Crystal  Space group  System  Functional  Volume [Å³/atom]  experiment
MoW₂  Fmmm, #69  -3% uniaxial strain along [100]  EAM (force field)  15.6  -
Cu₇AgO₄  C2/m, #12  +4.5% biaxial strain in the (001) plane  PET-OMat-S (machine-learned potential)  13.9  -
ordered In₀.₅Al₀.₅GaO₃  Cm, #8  +3.6% uniaxial strain along [100]  r²SCAN  10.8  -
Sn₃In₅Au₃Sb  Amm2, #38  -  PET-OMat-S (machine-learned potential)  27.3  -
cobalt monoselenide  P6₃/mmc, #194  -  PBE  14.6  volume 15.12 Å³/atom (diffraction)
Mo₃TaS₇Te  Cm, #8  -0.5% biaxial strain in the (100) plane  vdW-DF-cx  18.8  -
LuNaO₂  I4₁/amd, #141  +2.25% biaxial strain in the (001) plane  PBE  13.2  -
Ca₃SeTe₂  P6̄m2, #187  -  PBEsol+D3(BJ)  28.2  -